Simulation summary

[r²SCAN+rVV10] cubic CaTiO3: cell parameter a = 3.844 Å [experimental value: a = 3.81 Å (E2_1 (perovskite type))]
[PBE0] pyrochlore Y2Ti2O7 [Fd-3m]: cell parameter a = 10.065 Å [experimental value: a = 10.089 Å (powder X-ray diffraction)]
[r²SCAN+D3] SrTa2O6 [Pnma]: cell parameter a = 11.010 Å, b-axis length = 7.618 Å, c = 5.606 Å [experimental value: a = 11.013, b = 7.632, c = 5.621 Å (diffraction, on the paper's own axes)]
[revPBE+D3] Bi2MnTe4 [R-3m] (remark: D3 may have made this false): cell parameter a = 4.247 Å, c = 39.901 Å [experimental value: a = 4.314, c = 40.741 Å]